How well do first-principles methods describe C5H10Cl3MoO2 (P-1)?

### Volume
| source | value | notes |
|---|---|---|
| r2SCAN+rVV10 | 11.78 Å³/atom | calculated |
| expt. | 12.16 Å³/atom | 100 K, diffraction |